Computed values

F substituting for O in cubic BaSnO3 [Pm-3m] (1 in 24) was studied in DFT (LDA), where its a-axis lattice constant equals 4.118 Å, its avg. dopant–NN distance (2 neighbors) equals 2.160 Å and its ΔV_atom/V_atom equals 2.113 %.
Ti-site Nb in HfTiC₂ [R-3m] (1 of 7 replaced) was studied in DFT-PBE, where its a-axis lattice constant equals 3.191 Å, its cell parameter along the c axis equals 15.59 Å, its avg. dopant–NN distance (6 neighbors) equals 2.230 Å and its ΔV_atom/V_atom equals 0.604 %.
PdSn₄ [Ccce] was studied in DFT (r2SCAN), where its a-axis lattice constant equals 6.467 Å, its lattice parameter b equals 11.61 Å, its cell parameter along the c axis equals 6.447 Å, its density equals 7.978 g/cm^3, its mean nearest-neighbour (NN) spacing equals 2.805 Å and its closest atom–atom distance equals 2.805 Å. Experimentally, it has a = 6.442, b = 11.445, c = 6.389 Å (diffraction, on the paper's own axes).
Within DFT-PBE, half-Heusler ScAuSn [F-43m] is found to have an a-axis lattice constant of 6.506 Å, a density of 8.696 g/cm^3, a mean nearest-neighbour (NN) spacing of 2.817 Å and a closest atom–atom distance of 2.817 Å. Experiment gives it a = 6.419 Å (MgAgAs type).